Mo3 Se2 Te6 W1 (space group P-6m2, no. 187); rev-vdW-DF2; a 3.476 Å; lattice parameter c 27.63 Å; ρ 8.012 g/cm³; average nearest-neighbor distance 2.674 Å; shortest bond length from Se to its first coordination sphere 2.571 Å; distance from Se to its farthest first-shell neighbor 2.571 Å
palladium silicide Pd2Si (space group Pnnm, no. 58), at p = 5 GPa; r²SCAN; a 4.272 Å; length of lattice vector b 7.243 Å; lattice parameter c 2.806 Å; ρ 9.216 g/cm³; average nearest-neighbor distance 2.424 Å; shortest bond length from Si to its first coordination sphere 2.424 Å [experiment: Pd2Si (Fe2P type, P-62m) at ambient pressure: density = 9.589 g/cm³ (X-ray density)]
C1 N1 Nb1 Ta1 (space group P3m1, no. 156); GGA-PBEsol; a 3.232 Å; lattice parameter c 5.876 Å; ρ 9.366 g/cm³; average nearest-neighbor distance 2.028 Å; shortest bond length from C to its first coordination sphere 2.025 Å; distance from C to its farthest first-shell neighbor 2.078 Å
monoclinic ZnWO4; GGA-PBE; a 4.738 Å; length of lattice vector b 5.819 Å; lattice parameter c 4.978 Å; ρ 7.579 g/cm³; average nearest-neighbor distance 1.893 Å; β (conventional cell) 90.88 ° [experiment: a = 4.698, b = 5.722, c = 4.928 Å (powder XRD, on the paper's own axes), density = 7.87 g/cm³]
BeSO4 (space group I-4); GGA-PBE; a 4.603 Å; lattice parameter c 6.971 Å; ρ 2.362 g/cm³; average nearest-neighbor distance 1.507 Å; shortest bond length from S to its first coordination sphere 1.482 Å; distance from S to its farthest first-shell neighbor 1.482 Å [experiment: a = 4.49, c = 6.9 Å (diffraction), density = 2.5 g/cm³ (tetragonal, 298 K)]
scandium aluminum nitride Sc2AlN3 (space group P-3m1, no. 164), P-3m1 atomic arrangement with 33% mixed pairs; GGA-PBEsol; a 3.075 Å; lattice parameter c 7.475 Å; ρ 4.311 g/cm³; average nearest-neighbor distance 2.153 Å
Cd1 Mg2 S3 Se1 Zn1 (space group Cm, no. 8); r²SCAN; a 8.105 Å; length of lattice vector b 8.096 Å; lattice parameter c 5.675 Å; ρ 3.582 g/cm³; average nearest-neighbor distance 2.419 Å; β (conventional cell) 90.28 °
As1 Cl1 Cu1 In1 (space group I212121, no. 24), (001) biaxial strain, ε = +3.6%; GGA-PBEsol; a 6.053 Å; length of lattice vector b 6.317 Å; lattice parameter c 10.22 Å; ρ 4.909 g/cm³; average nearest-neighbor distance 2.434 Å; shortest bond length from Cu to its first coordination sphere 2.337 Å
scandium aluminum indium nitride Sc4AlInN6 (space group C2/m, no. 12); GGA-PBE; a 16.31 Å; length of lattice vector b 3.185 Å; lattice parameter c 5.521 Å; ρ 4.984 g/cm³; average nearest-neighbor distance 2.194 Å; β (conventional cell) 109.5 °
CdSnO2 (space group P4/nmm), at 6 GPa; r²SCAN; a 4.018 Å; lattice parameter c 9.047 Å; ρ 5.982 g/cm³; average nearest-neighbor distance 2.204 Å; shortest bond length from Sn to its first coordination sphere 2.252 Å; distance from Sn to its farthest first-shell neighbor 2.252 Å
Au (space group Im-3m, no. 229); GGA-PBEsol; a 3.262 Å
sodium iron hafnium oxide NaFeHfO4 (space group Pmc21, no. 26); PBE+U; a 3.128 Å; length of lattice vector b 11.09 Å; lattice parameter c 9.462 Å
As1 Co3 O7 (space group R3m, no. 160); PBE+U; a 8.058 Å; lattice parameter c 6.990 Å
Pd2Ni2GeSi3 (space group Pm), -1.2% biaxial strain in the (010) plane; GGA-PBE; a 5.500 Å; length of lattice vector b 3.450 Å; lattice parameter c 5.916 Å; ρ 7.204 g/cm³; average nearest-neighbor distance 2.378 Å; shortest bond length from Si to its first coordination sphere 2.349 Å
Ni3Au2Cd3 (space group Pmmm), -0.8% biaxial strain in the (001) plane; GGA-PBE; a 3.870 Å; length of lattice vector b 4.011 Å; lattice parameter c 8.211 Å; ρ 11.82 g/cm³; average nearest-neighbor distance 2.748 Å; shortest bond length from Ni to its first coordination sphere 2.724 Å
bismuth selenide Bi2Se3, 2D form; GGA-PBE; a 4.180 Å; average nearest-neighbor distance 2.923 Å; thickness t measured between outermost atomic centres 7.039 Å